Simulation summary

1. NbSnSe2Te2, atomically thin sheet, biaxial strain ε∥ = +1.2%: GGA-PBE density of electronic states g(E) within roughly 0.2 eV on either side of the Fermi level 0.435 states/eV per atom, energy relative to the unstrained structure 1.730 meV/atom, avg. in-plane σ2D (tension > 0) 0.606 N/m
2. SnSi5C6 (P3m1, no. 156), biaxially strained by +1.5% in the (10-10) plane: GGA-PBEsol energy relative to the unstrained structure 7.466 meV/atom, ⟨σ∥⟩ (tension positive) 7.018 GPa
3. Ni2AuAg (Pmm2), -1% uniaxial strain along [100]: GGA-PBEsol mean atomic volume 13.8 Å³/atom
4. Cd2SeTe (P-4m2): bond-order (force field) mean atomic volume 30.6 Å³/atom
5. Se (Pm-3m, no. 221): PBE+D3(BJ) mean atomic volume 21.7 Å³/atom [experiment: Se (P21/c): volume 30.13 Å³/atom (diffraction)]
6. ordered Hf0.4Ti0.6N (R-3m, no. 166): CHGNet 0.3.0 (machine-learned potential) mean atomic volume 10.5 Å³/atom
7. MgHgZn3S5 (R3m, no. 160): GGA-PBEsol hole effective mass mh* harmonically averaged over directions 0.462 m₀
8. HgGa5 (P-6m2, no. 187): PET-MAD-S 1.6 (machine-learned potential) formation energy 0.17 eV/atom
9. CaBe2Ge2 (P4/nmm): WC formation energy -0.32 eV/atom
10. ordered Cs0.5K0.5Br (P-3m1, no. 164): GGA-PBEsol formation energy -1.84 eV/atom
11. La2YLuO6 (P3m1): GGA-PBE unit-cell parameter a 3.794 Å, lattice parameter c 11.94 Å, ρ_calc 7.115 g/cm3, average nearest-neighbor distance ⟨dNN⟩ 2.337 Å
12. ringwoodite (Mg2SiO4), [001]–[110] shear strain: +1.8%: MACE-MPA-0 (machine-learned potential) energy relative to the unstrained structure 1.197 meV/atom, τ_shear 2.181 GPa
13. Na2LiS3 (Amm2, no. 38), biaxially strained by -2% in the (001) plane: GGA-PBEsol mean atomic volume 19.5 Å³/atom
14. vacancy-ordered double perovskite Cs2SnI6, [111] axis strained uniaxially by -1%: GGA-PBE unit-cell parameter a 12.03 Å, ρ_calc 4.376 g/cm3, average nearest-neighbor distance ⟨dNN⟩ 3.203 Å, shortest Sn–neighbor distance in the first coordination shell 2.910 Å, maximum distance from Sn to its first-shell neighbors 2.910 Å, mean transverse strain ε_trans 0.249 % [experiment: unstrained Cs2SnI6 (cubic, Fm-3m): a = 11.628 Å (powder, 298 K, XRD Rietveld refinement)]
15. ErYZnCd (F-43m, no. 216): GGA-PBEsol ρ_calc 7.638 g/cm3, average nearest-neighbor distance ⟨dNN⟩ 3.129 Å, unit-cell parameter a 7.227 Å, ⟨dNN⟩ (Zn site, 8-fold coordination) 3.129 Å
16. MnFe7 (P2/m, no. 10), biaxially strained by +2% in the (001) plane: GGA-PBE (remark: doubtful) energy relative to the unstrained structure 8.884 meV/atom
17. Ho2TbCo9Sn6 (P-62m): GGA-PBE mean atomic volume 17.2 Å³/atom
18. Zr3TiS5Se3 (P3m1, no. 156): DFT-LDA theoretical band gap 0.16 eV
19. Ni: DFT-LDA B0 261 GPa [experiment: bulk modulus 186 GPa]
20. cubic Laves phase CaRh2, pressurized to 10 GPa: GGA-PBE mean atomic volume 16.8 Å³/atom
21. In3GaBi4 (P-43m): DFT-LDA density of electronic states g(E) within roughly 0.2 eV on either side of the Fermi level 0.098 states/eV per atom
22. Hf2Zr4C3N3 (C2/m, no. 12), biaxially strained by -2.4% in the (100) plane: GGA-PBE maximum distance from Zr to its first-shell neighbors 2.351 Å, strain perpendicular to the (100) plane 1.423 %
23. ordered ZnTe0.75S0.25 (Cm, no. 8), [010] axis strained uniaxially by +1%: CHGNet 0.3.0 (machine-learned potential) mean atomic volume 27.5 Å³/atom
24. ordered Cd0.75Zn0.25Se (P21, no. 4), [001] axis strained uniaxially by +0.5%: Stillinger-Weber (force field) mean atomic volume 26.4 Å³/atom